| Formula | Symmetry | System | Functional | Volume [Å³/atom] | measured |
|---|---|---|---|---|---|
| InCu3SrSe4 | Ama2 | - | SevenNet-l3i5 (machine-learned potential) | 23.6 | - |
| Ni3PtRuCo3 | Fmmm | - | MACE-MPA-0 (machine-learned potential) | 12.1 | - |
| ZnMoN2 | P63/mmc | - | PBEsol | 9.6 | - |
| Pb2CdSnTe4 | Cccm | -1.6% uniaxial strain along [100] | PBEsol | 31.0 | - |
| ScHf3P2 | P-4m2 | - | GAM | 17.0 | - |
| C4H16B5NO11 | P1 | -0.75% biaxial strain in the (001) plane | HSE06+D3 | 9.1 | unstrained C4H16B5NO11 (P1): volume = 9.50 Å³/atom (120 K, diffraction) |
| Mg3SnSi2O8 | C2/m | +2% biaxial strain in the (100) plane | HSE06 | 12.3 | - |
| Ni9Mn2Hf | P4/mmm | - | PET-OMat-S (machine-learned potential) | 11.8 | - |
| C14H4S12 | P-1 | +2% uniaxial strain along [010] | rVV10 | 15.3 | unstrained C14H4S12 (P-1): volume = 15.67 Å³/atom (292 K, diffraction) |
| rutile MgF2 | P42/mnm | +3% biaxial strain in the (110) plane | PBEsol | 11.5 | unstrained MgF2 (P42/mnm): volume = 10.87 Å³/atom (diffraction) |
| CoMo4Ti5 | P4/mmm | - | MACE-MPA-0 (machine-learned potential) | 15.3 | - |
| PtVMo2Se8 | P2/m | pressure: 2 GPa | r2SCAN+rVV10 | 20.2 | - |
| Ga3Pt5 | Pbam | - | HSE06 | 14.8 | Ga3Pt5 (Cmmm): volume = 14.74 Å³/atom (diffraction) |
| BaSrSc4O8 | P-31m | - | PBEsol | 16.4 | - |
| C5H3ClN2O2 | P1 | pressure: 8 GPa | r2SCAN+D4 | 8.8 | C5H3ClN2O2 (P1) at ambient pressure: volume = 11.50 Å³/atom (100 K, diffraction) |
| Ti3O | R32 | - | r²SCAN | 13.6 | Ti3O (P-31c): volume = 13.72 Å³/atom (diffraction) |